Simulation summary

We ran PBE on gamma-TiCu (+1% biaxial strain parallel to (001)) and found that its volume is 15 Å³/atom. In the lab, unstrained TiCu (P4/nmm) shows a volume of 14.22 Å³/atom (diffraction).

We ran PBEsol on ordered Ga0.5In0.5N (P3m1) and found that its volume is 13 Å³/atom.

When hafnium silicon selenide (P4/nmm) (lattice fixed to that of HfSiS) is calculated with LDA, the density of states within about 0.2 eV of the Fermi level is 0.146 states/eV per atom.

When omega-titanium is calculated with LAK (remark: doubtful: the average over energy may be far from the value at the Fermi level itself, and can even change the other way), the density of states within about 0.2 eV of the Fermi level is 0.681 states/eV per atom.

When LuRh3B (Pm-3m) is calculated with PET-OMAD-S (machine-learned potential), the volume is 14 Å³/atom. When it is measured, the volume is 14.16 Å³/atom (diffraction).

When rock-salt potassium chloride is calculated with PBE, the calculated band gap is 5.1 eV. Experimentally, KCl (Fm-3m) has a band gap of 8.7 eV.

When defect chalcopyrite cadmium gallium telluride is calculated with PET-OMAD-S (machine-learned potential), the elastic constant C44 is 26.02 GPa, the Poisson's ratio (Hill average) is 0.246, the longitudinal speed of sound in a polycrystal is 3.018 km/s, the transverse speed of sound in a polycrystal is 1.751 km/s and the elastic Debye temperature is 183.5 K.

When HfVNbN3 (I4mm) is calculated with r2SCAN (remark: not the ground state; doubtful), the density of states within about 0.2 eV of the Fermi level is 0.518 states/eV per atom.